crystal; symmetry; system; functional; remark; result; experiment
ordered Si₀.₅Ge₀.₅; P4₃22; +2.4% uniaxial strain along [001], other dimensions held; Tersoff (force field); -; "energy relative to the unstrained cell 5.291 meV/atom; uniaxial stress, positive in tension 3.282 GPa"; -
3R-WS2; R3m; +1.2% biaxial strain in the (0001) plane; rev-vdW-DF2; -; strain normal to the (0001) plane -0.697 %; -
ordered Mg₀.₂₅Cd₀.₂₅Zn₀.₅Se₀.₇₅S₀.₂₅; Cm; -; MACE-MPA-0+D3(BJ) (machine-learned potential); -; "shear modulus (Hill average) 19.63 GPa; Young's modulus (Hill average) 52.87 GPa; highest zone-centre vibration of the computed cell 329.9 cm⁻¹; energy of mixing from MgCdZn2Se4 and MgCdZn2S4 in the I-42m structure 5.024 meV/atom; Poisson's ratio (Hill average) 0.346; longitudinal speed of sound in a polycrystal 4.253 km/s"; -
CaGe₂Si₂; P6₃/mmc; -; DFT-PBEsol; doubtful; density of states within about 0.2 eV of the Fermi level 0.298 states/eV per atom; -
ordered Cd₀.₂Hg₀.₂Zn₀.₆S; R3m; -; DFT (r2SCAN); -; mean electron effective mass 0.16 electron masses; -
LaLuS₂; R3m; -; LDA (VWN); doubtful; mean Fermi velocity 3.701 10⁵ m/s; -
AlCu₂Ir; I4/mmm; on the lattice of NiCu2Al; DFT (r2SCAN); -; "mean distance to the nearest neighbour 2.488 Å; mean distance from the Ir site to its 12 nearest neighbours 2.547 Å"; -
N; P6₃/mmc; -; DD-PBE0; -; calculated band gap 14.59 eV; N2 (Pa-3): optical gap 8.5 eV (film, 6 K, VUV absorption)